Ga3As2Sb (No. 8), uniaxially strained by +1.6% along [001] | GGA-PBE | atomic volume 26.2 Å^3/atom
InGa2AlO6 (Cm) | MACE-MPA-0+D3(BJ) (machine-learned potential) (remark: without LO-TO splitting) | ω_max(Γ) 790 cm-1
CrTe2, sheet, -1.6% uniaxial strain along a shortest lattice vector | GGA-PBE | workfunction 5.00 eV
NbW3Se6Te2 (No. 6), uniaxially strained by +1.6% along [010] | PBE+D3(BJ) (remark: doubtful) | average DOS within approximately ±0.4 eV of the Fermi level 0.275 states/eV per atom
titanium tin sulfide (TiSn4S10) (No. 164) | DFT-LDA (remark: doubtful: it includes the strain energy of another functional's geometry) | ΔHf -0.68 eV/atom
cobalt chromium silicide (CoCrSi2) (No. 4), [001]–[010] shear strain: +2.25% | GGA-PBE | total magnetic moment per atom 0.15 μ_B/atom
CeAlGe (I41md), -3% uniaxial strain along [100] | GGA-PBEsol | average DOS within approximately ±0.2 eV of the Fermi level 2.118 states/eV per atom | spin polarization near EF 74.57 % | largest local magnetic moment (spin contribution) 0.669 μ_B | total energy per atom referenced to zero strain 5.038 meV/atom | uniaxial stress (+ tensile, − compressive) -2.505 GPa
CuAu-ordered GaAs0.5Sb0.5 (No. 115), cell parameters taken from Al2AsSb | GGA-PBEsol (remark: doubtful: the k-mesh, or the interpolation on it, may be too coarse) | vt (polycrystal) 2.434 km/s | elastic Debye temperature θD 272.4 K
R-phase bismuth iron oxide, -4.5% biaxial strain parallel to (0001), zero out-of-plane strain | RPBE (remark: not the ground state) | average DOS within approximately ±0.2 eV of the Fermi level 0.573 states/eV per atom | spin polarization near EF -65.55 % | largest local magnetic moment (spin contribution) 2.724 μ_B; vs experiment: unstrained BiFeO3 (rhombohedrally distorted perovskite, R3c): ordered moment = 4.11 μB (single crystal, for Fe)
calcium strontium titanium oxide (CaSrTi2O6) (No. 123) | r²SCAN | atomic volume 11.7 Å^3/atom
KBBF (KBe2BO3F2), -2.25% biaxial strain parallel to (0001) | GGA-PBE | lowest ω_opt(Γ) (< 0 if imaginary) 60.69 cm-1 | direction-averaged optical dielectric constant 2.150 | orientationally averaged refractive index in the long-wavelength limit 1.466 | birefringence (ne − no) -0.083; vs experiment: unstrained KBe2BO3F2 (R32): refractive index = 1.41 (at 400 nm, along c), size of the birefringence = 0.088 (at 400 nm, optically negative)
In4Ga3P6As (No. 8) | GGA-PBEsol | ΔHf -0.27 eV/atom
lead hafnium tin oxide (Pb2HfSnO6) (No. 123) | SCAN (remark: doubtful: it includes the strain energy of another functional's geometry) | ΔHf -2.17 eV/atom
yttrium scandium tantalum oxide (YScTa2O8) (No. 3), uniaxially strained by -1.6% along [010] | GGA-PBEsol (remark: doubtful) | hole conductivity effective mass (directional harmonic mean) 2.093 m_0
PdPtTe2 (P-3m1) | TPSS | average DOS within approximately ±0.2 eV of the Fermi level 0.500 states/eV per atom
CsSnBrI2 perovskite (No. 123) | GGA-PBEsol | elastic tensor component C44 5.02 GPa | ν_VRH 0.302 | aggregate compressional wave velocity VP 2.652 km/s | vt (polycrystal) 1.413 km/s | elastic Debye temperature θD 133.4 K
copper manganese oxide (CuMnO2) (No. 2), +2.4% biaxial strain parallel to (100) | TPSS | largest local magnetic moment (spin contribution) 3.501 μ_B; vs experiment: unstrained CuMnO2 (triclinic low-temperature crednerite (C-1 setting), P-1): ordered moment = 3.03 μB (for Mn, 4 K, neutron powder diffraction)
titanium(IV) oxide (No. 154) | MACE-MPA-0 (machine-learned potential) | GH 15.86 GPa | E_VRH 41.23 GPa | elastic tensor component C11 57.13 GPa | elastic tensor component C12 21.31 GPa | elastic tensor component C13 23.48 GPa | elastic tensor component C33 58.40 GPa; vs experiment: TiO2 (rutile, P42/mnm): shear modulus = 112.4 GPa (ultrasonic), Young's modulus = 293 GPa
barium rhenium hydride (Ba3ReH7) (No. 194) | GGA-PBE | theoretical Eg^dir 0.602 eV
tantalum tungsten molybdenum sulfide (TaW2MoS8) (No. 25), uniaxially strained by -2% along [100] | r²SCAN+rVV10 | cell length a 3.153 Å | lattice constant b 12.34 Å | cell parameter along the c axis 5.603 Å | D_calc 6.866 g/cm³ | mean NN distance 2.409 Å | shortest W–neighbor distance in the first coordination shell 2.405 Å
VPtSe2Te2 (No. 6) | r²SCAN+D3(BJ) | total magnetic moment per atom 0.18 μ_B/atom
intermetallic IrAl5 (No. 12) | LDA (VWN) | average DOS within approximately ±0.2 eV of the Fermi level 0.334 states/eV per atom
In3GaP2As2 (Cm), +1.5% biaxial strain in the (001) plane | GGA-PBEsol | cell length a 13.98 Å | lattice constant b 4.216 Å | cell parameter along the c axis 7.110 Å | D_calc 5.049 g/cm³ | mean NN distance 2.489 Å | shortest P–neighbor distance in the first coordination shell 2.382 Å
niobium molybdenum sulfide (NbMo3S8) (No. 25) | GFN1-xTB (tight binding) (remark: doubtful: it relaxed to a cell whose proportions differ from the given one's by over 8%) | atomic volume 17.3 Å^3/atom